Simulation summary

| crystal | symmetry | system | experiment | method | remark | ΔE_f [eV atom⁻¹] |
|---|---|---|---|---|---|---|
| InLiTe2 | P-4m2, #115 | - | - | revPBE | - | -0.66 |
| CdZn2O3 | I-4m2 | - | - | DFT-PBEsol | - | -1.31 |
| PbSn2Si5 | Pm, #6 | - | - | PET-OMat-S (machine-learned potential) | - | 0.20 |
| HfTiC2 | P4/mmm | - | - | DFT-PBEsol | - | -0.91 |
| Nb2WHfO8 | Cmm2, #35 | - | - | r²SCAN+rVV10 | doubtful: it includes the strain energy of another functional's geometry | -2.77 |
| CSiO4 | P63, #173 | - | - | DFT-PBEsol | - | -1.87 |
| PbSi7 | R3m, #160 | - | - | DFT-PBEsol | - | 0.18 |
| Zr2SrPbO6 | Amm2, #38 | - | - | DFT (LDA) | - | -3.25 |
| InNa2AgO2 | I4mm | - | - | MACE-MPA-0+D3(BJ) (machine-learned potential) | - | -0.94 |
| AgCo3 | Imm2, #44 | - | - | WC | doubtful: it includes the strain energy of another functional's geometry | 0.33 |
| TiKPCl | R3m, #160 | - | - | DFT-PBEsol | - | -1.00 |
| FeMn9V2O16 | C2/m, #12 | - | - | PBE+U | - | -2.12 |
| InHgPt | P3m1, #156 | P3m1 order with 33% unlike pairs | - | LAK | doubtful: it includes the strain energy of another functional's geometry | -0.18 |
| SnPbP2 | R3m, #160 | - | - | PBEsol+D3(BJ) | doubtful: it includes the strain energy of another functional's geometry | 0.19 |
| Al2Ga3Sb5 | R3m, #160 | - | - | revPBE+D3(BJ) | doubtful: the cell isn't fully relaxed | -0.08 |
| CuInS2 | P63/mmc | - | CuInS2 (I-42d): formation enthalpy -222 kJ/mol (give or take 0.034, from 902 to 1,110 K, by Knudsen-cell mass spectrometry) | DFT-PBEsol | - | -0.38 |
| TaSi2CGe2 | P3m1, #156 | - | - | DFT-PBEsol | doubtful: it includes the strain energy of another functional's geometry | 0.32 |
| PdSnTe2S2 | P2/m, #10 | - | - | WC | doubtful: it includes the strain energy of another functional's geometry | -0.23 |
| SnPbPF | Amm2, #38 | - | - | DFT-r2SCAN | doubtful: it includes the strain energy of another functional's geometry | -0.67 |
| Al2GaInO6 | R3, #146 | - | - | rSCAN | doubtful: it includes the strain energy of another functional's geometry | -2.59 |
| MgZnO2 | R-3m | - | - | DFT-PBEsol | - | -2.11 |
| SnSrO3 | P4/mbm, #127 | - | - | MACE-MPA-0 (machine-learned potential) | - | -2.37 |
| HfGeSiO6 | P2, #3 | - | - | DFT-PBE | - | -2.57 |
| TaTi2C2Si | P63mc, #186 | - | - | LAK | doubtful: it includes the strain energy of another functional's geometry | -0.77 |
| Pb2CdMgO4 | Pm, #6 | - | - | WC | - | -1.40 |
| Ti4CN3 | Pm-3m, #221 | - | - | DFT-PBE | - | -1.55 |
| AlGaIn6P8 | Pm, #6 | - | - | MS2 | doubtful: it includes the strain energy of another functional's geometry | -0.27 |
| MoHfLi2O6 | C2, #5 | - | - | DFT-r2SCAN | doubtful: it includes the strain energy of another functional's geometry | -2.60 |
| Al2PAs | Cm | - | - | DFT-r2SCAN | - | -0.68 |
| Ga5P3As2 | R3m, #160 | - | - | vdW-DF2 | doubtful: it includes the strain energy of another functional's geometry | -0.33 |
| Al6NiCoRu | P3m1, #156 | - | - | SCAN | doubtful: it includes the strain energy of another functional's geometry | -0.40 |
| Ta2W3S5Se5 | Cm | - | - | PBE+D3(BJ) | - | -0.86 |